Crystal  Space group  Case  Method  Remark  Volume [Å³/atom]  lab value
Pt3Al  Pm-3m  -1.2% biaxial strain in the (001) plane  OFR2  -  14.4  -
Pt7Cu  Fm-3m, #225  -  PET-OMat-S (machine-learned potential)  -  15.2  volume = 14.77 Å³/atom (diffraction)
rock-salt CaO  Fm-3m  -1% biaxial strain in the (111) plane  rigid-ion Morse (force field)  -  13.5  unstrained CaO (Fm-3m): volume = 13.91 Å³/atom (diffraction)
Ti2CO  P4/mmm, #123  -  r2SCAN+rVV10  -  9.8  -
Hf2Sn  Cmmm, #65  +2% isotropic strain within the (100) plane  r²SCAN  -  21.9  -
Mg2SeTe  I-42d  at 4.5 GPa  revTPSS  -  27.4  -
ZrPtGe  F-43m  -3% biaxial strain in the (001) plane  PET-OMat-S (machine-learned potential)  -  19.4  unstrained ZrPtGe (Pnma): volume = 16.91 Å³/atom (295 K, diffraction)
cesium hexachloroantimonate(V)  R-3, #148  -  PET-OMat-S (machine-learned potential)  -  34.7  -
Bi2S2Se  Pnnm  -  r²SCAN  -  30.1  -
Co3Si  P6_3/mmc, #194  -2.4% uniaxial deformation along [0001]  r²SCAN  -  10.0  -
Mo4Si2CN  P-3m1  -  r2SCAN-L  -  12.7  -
Mg2Hg2Te3Se  Cm  -  r²SCAN  -  32.7  -
Ti5Rh  P4/mmm, #123  -  BEEF-vdW  -  16.4  -
ruthenium metal  -  -  GFN1-xTB (tight binding)  -  14.1  volume = 13.57 Å³/atom (diffraction)
ZnPdPtSi2  C2, #5  -  PET-OMat-S (machine-learned potential)  -  16.4  -
Tl2PdF3Br  Amm2, #38  -  GAM  doubtful: it relaxed to a cell whose proportions differ from the given one's by over 8%  24.3  -
ordered Mg0.8Zn0.2S0.6Se0.4  R3m, #160  +1% isotropic strain within the (0001) plane  GGA-PBEsol  -  23.5  -
Mg3ZnSe4  Cm  -  MACE-MPA-0 (machine-learned potential)  -  26.4  -
TiSnTe  P4/nmm, #129  -  PET-OMat-S (machine-learned potential)  -  22.9  -
HfTiN2O  I4mm, #107  -1.6% isotropic strain within the (110) plane  BLYP+U  -  16.1  -
Co3Zn  P4/mmm, #123  -  GGA-PBEsol  -  11.0  -
Cd2Hg4STe5  P3m1, #156  -  GGA-PBEsol  -  32.8  -
TaMo3N4  P-3m1, #164  -  HSE12s  -  9.9  -
Mg2ZnS3  P6_3/mcm, #193  -  PBEsol+U  -  18.2  -
HfMo  Cmm2, #35  -  GGA-PBEsol  -  17.9  -
ordered LaSn0.25Ge0.75  Cm, #8  -  GGA-PBEsol  -  27.3  -
LaAlSeS  Pm, #6  -0.8% isotropic strain within the (001) plane  PET-OMAD-S (machine-learned potential)  -  22.9  -
In2Al2N3As  Cmm2  at 4.5 GPa  LDA  -  14.5  -
Rh2In2Sn  P-3m1, #164  -  r²SCAN  -  19.1  -
Mg2HgCd3S3Te3  P31m, #157  -  SevenNet-l3i5 (machine-learned potential)  -  30.3  -
TiNb2Si2C5  P3m1, #156  -  r²SCAN  -  12.4  -
rock-salt barium monoxide  Fm-3m, #225  +1.6% uniaxial deformation along [001]  rigid-ion Morse (force field)  -  21.1  -